First-principles data

We ran PET-OMAD-S (machine-learned potential) on LiVPd2 (P4/mmm) and found that its formation energy from the elements is -0.31 eV/atom. We ran PET-OMat-S (machine-learned potential) on Co2Ir (P-6m2) (in the unit cell of Ru2Ir) (remark: without LO-TO splitting) and found that its highest-frequency Γ mode without LO–TO splitting is 192 1/cm. We ran HSE12s on Sc4InGaC2 (P-6m2) and found that its volume is 18.0 Å^3/atom. We ran HSE06 on Sr2SnO2SeS (Cm) ((100) in-plane biaxial strain of +1%, no out-of-plane cell relaxation) and found that its computed minimum direct energy gap is 3.001 eV. When Al2AsSb (P-4m2) ((001)-plane biaxial strain: -1.2%) is calculated with PBEsol, the volume is 25.7 Å^3/atom. When SnGe3SeTe3 (Pm) is calculated with r2SCAN+rVV10, the minimum distance from Ge to its nearest neighbors is 2.516 Å and the maximum first-shell bond length around germanium is 2.792 Å. When MgSc2Pd3 (P4/mmm) (at 10 GPa) is calculated with HSE06, the volume is 16.1 Å^3/atom. When Ge3SeS5 (P3m1) (in the unit cell of Pt3SeS5) is calculated with r2SCAN+D3(BJ), the DOS within ~0.2 eV of EF is 0.073 states/eV per atom. When delafossite silver gallate (R-3m) (at 10 GPa) is calculated with LDA, the volume is 11.1 Å^3/atom. Experiment gives AgGaO2 (Pna21) at ambient pressure a volume of 13.59 Å³/atom (293 K, diffraction). We ran r²SCAN on RhCo2Al4 (R-3m) and found that its ab-plane electron-phonon resistivity at 300 K is 13.64 μΩ·cm, its phonon resistivity ρph parallel to c at T = 300 K is 28.84 μΩ·cm, its λe-ph is 0.344 and its mean free path le of conduction electrons at 300 K is 7.729 nm. We ran DD-PBE0 on Sr2SSe (R3m) and found that its computed band gap Eg is 3.66 eV. When chalcopyrite CuAlSe2 (I-42d) is calculated with PBEsol (remark: doubtful), the total (electronic + ionic) dielectric constant is 10.2. Experiment gives it a static permittivity of 8.28 (in the basal plane, polarised infrared reflectivity). We ran r2SCAN+rVV10 on CuPdZnGa (F-43m) and found that its formation energy from the elements is -0.35 eV/atom. When SrAlInSnO6 (R3) is calculated with r²SCAN (remark: without LO-TO splitting), the highest-frequency Γ mode without LO–TO splitting is 687 1/cm. We ran r²SCAN on Zr6Ti4AgPd (I4/mmm) and found that its DOS within ~0.4 eV of EF is 1.062 states/eV per atom. We ran PET-OMat-S+D3(BJ) (machine-learned potential) on Sc5InGaN7 (R3m) and found that its elastic stiffness constant C44 is 94.96 GPa, its Hill-averaged Poisson ratio is 0.261, its polycrystalline longitudinal elastic wave velocity vl is 8.119 km/s, its polycrystalline transverse sound velocity is 4.620 km/s and its elastic-constant Debye temperature TD is 683.4 K.